Simulation summary

## double perovskite MoO$_{6}$Sr$_{2}$V
hybrid DFT (HSE06) results
calculated energy band gap: 1.40 eV

## ThIrP (space group I41md)
DFT (r2SCAN) results
calculated energy band gap: 0.00 eV

## SrSeO3 (space group P21/m)
hybrid DFT (HSE06) results
calculated energy band gap: 5.11 eV

## hexagonal lithium fluoride (LiF) (space group P6$_{4}$22)
hybrid DFT (HSE06) results
calculated energy band gap: 10.28 eV
experiment: LiF (Fm-3m): band gap = 14.0 eV

## orthorhombic Au$_{2}$Cr (space group Pnma)
DFT (r2SCAN) results
calculated energy band gap: 0.00 eV

## trigonal BaBe$_{2}$Sb$_{2}$ (space group P-3m1)
hybrid DFT (HSE06) results
calculated energy band gap: 0.47 eV

## LiBePO4 (space group I-4)
DFT-PBE results
calculated energy band gap: 6.47 eV

## double perovskite IrLiO$_{6}$Sm$_{2}$
DFT (r2SCAN) results
remark: 4f levels left out
calculated energy band gap: 0.31 eV

## CaCu2SiS4 (space group Pmn21)
hybrid DFT (HSE06) results
calculated energy band gap: 3.22 eV

## Li2MnV3O8 (space group R3)
r²SCAN+U results
calculated energy band gap: 1.25 eV

## rhombohedral F$_{12}$Sb$_{3}$Y (space group R3m)
hybrid DFT (HSE06) results
calculated energy band gap: 6.54 eV

## orthorhombic KScSe$_{4}$Sr$_{2}$ (space group Cmmm)
DD-RSH-CAM with spin-orbit coupling results
calculated energy band gap: 3.19 eV

## LiLa2BiI6 (space group Cm)
r²SCAN+D4 results
calculated energy band gap: 0.88 eV

## cubic GaIn$_{3}$P$_{4}$ (space group P-43m)
an optimally tuned hybrid with spin-orbit coupling results
calculated energy band gap: 1.54 eV
experiment: In0.75Ga0.25P (P63mc): band gap = 1.6 eV (nanostructure, 10 K, photoluminescence assigned to band-to-band emission)

## Ni5Zn3Al2 (space group P4/mmm)
DFT (r2SCAN) results
calculated energy band gap: 0.00 eV

## CsTl4BrF4 (space group P4mm)
hybrid DFT (HSE06) results
calculated energy band gap: 3.22 eV

## trigonal BaGeO$_{6}$Te (space group P312)
G0W0 with spin-orbit coupling results
calculated energy band gap: 5.94 eV

## monoclinic F$_{5}$ThTl (space group C2/m)
hybrid DFT (HSE06) results
calculated energy band gap: 5.46 eV

## SrMg4GeSb2 (space group R-3m)
DFT (r2SCAN) results
calculated energy band gap: 0.85 eV

## orthorhombic BaI2 (space group Pnma)
hybrid DFT (HSE06) results
calculated energy band gap: 4.19 eV

## rhombohedral Fe$_{6}$Ge$_{2}$ScSn$_{2}$ (space group R-3m)
DFT (r2SCAN) results
calculated energy band gap: 0.00 eV

## hexagonal Al$_{3}$Pa (space group P6$_{3}$/mmc)
DFT (r2SCAN) results
calculated energy band gap: 0.00 eV

## rhombohedral BaO$_{7}$W$_{2}$ (space group R-3m)
hybrid DFT (HSE06) results
calculated energy band gap: 6.10 eV

## orthorhombic Cl$_{2}$Hg$_{3}$S$_{2}$ (space group C222)
DFT (r2SCAN) results
calculated energy band gap: 2.57 eV
experiment: Cl2Hg3S2 (I213): band gap = 2.56 eV (indirect)

## orthorhombic La$_{2}$O$_{4}$Zn (space group Cmce)
DFT (r2SCAN) results
calculated energy band gap: 2.05 eV

## tetragonal H$_{4}$Na$_{2}$Pd (space group P4/mmm)
DD-r²SCANH with spin-orbit coupling results
calculated energy band gap: 1.97 eV

## monoclinic BLaMoO$_{6}$ (space group P2$_{1}$)
r²SCAN+rVV10 results
calculated energy band gap: 3.98 eV

## BaBi2O6 (space group P-31m)
r²SCANh results
calculated energy band gap: 2.76 eV
experiment: optical gap = 2.6 eV (diffuse reflectance)

## orthorhombic BiLiO$_{2}$ (space group Iba2)
DFT (r2SCAN) results
calculated energy band gap: 2.87 eV

## LuHfTaO6 (space group Cc)
GW (G₀W₀@r²SCAN) results
calculated energy band gap: 5.99 eV

## trigonal TaW$_{2}$ (space group P-3m1)
DFT (r2SCAN) results
calculated energy band gap: 0.00 eV

## tetragonal STa$_{7}$WZr (space group P4/nmm), nonmagnetic calculation
DFT-PBE results
calculated energy band gap: 0.00 eV